DFT results

According to DFT-HSE06, antiperovskite SnCa<sub>3</sub>O (biaxially strained by +1.5% in the (001) plane, cell otherwise fixed) has a theoretical band gap of 0.4 eV.
At the DFT-PBEsol level, Ni<sub>2</sub>IrGeSi<sub>2</sub> (Pmm2) (P = 4 GPa) shows a density of states within about 0.4 eV of the Fermi level of 0.268 states/eV per atom.
According to DFT-PBEsol, SnTiCaSrO<sub>6</sub> (P4mm) has a lowest optical phonon at the zone centre (negative if imaginary) of -103.4 cm⁻¹ and a mean electronic relative permittivity of 4.959.
Experiment gives unstrained In2Ni3S2 (shandite, R-3m) a = 5.37, c = 13.53 Å (300 K, hexagonal setting, X-ray diffraction). At the DFT-PBE level, In<sub>2</sub>Ni<sub>3</sub>S<sub>2</sub> shandite (under uniaxial strain of -1.5% in the [0001] direction) shows a lattice constant a of 5.455 Å, a lattice constant c of 13.44 Å, a density of 6.759 g/cm³, a mean distance to the nearest neighbour of 2.327 Å, a shortest distance from S to its first shell of neighbours of 2.165 Å and a longest distance from S to its first shell of neighbours of 2.165 Å.
At the GFN1-xTB (tight binding) level, Ge<sub>5</sub>C<sub>3</sub> (P-43m) (under uniaxial strain of -1% in the [001] direction) (remark: without LO-TO splitting) shows a top optical phonon of 514 cm-1.
At the DFT-PBE level, ScGaAl2N4 (P-42m) shows an energy of formation of -1.2 eV/atom.
In experiments on DyMg (Pm-3m), the ordered moment is 6 μB (powder, for Dy, neutron diffraction). At the DFT-PBE level, CsCl-type DyMg shows a density of states within about 0.2 eV of the Fermi level of 6.854 states/eV per atom, a mean Fermi velocity of 0.504 10⁵ m/s, a spin polarisation near the Fermi level of -85.97 % and a largest spin moment on one atom of 5.533 μB.
According to LAK, Fe<sub>2</sub>CaSrO<sub>6</sub> (P4/mmm) has a largest spin moment on one atom of 3.502 μB.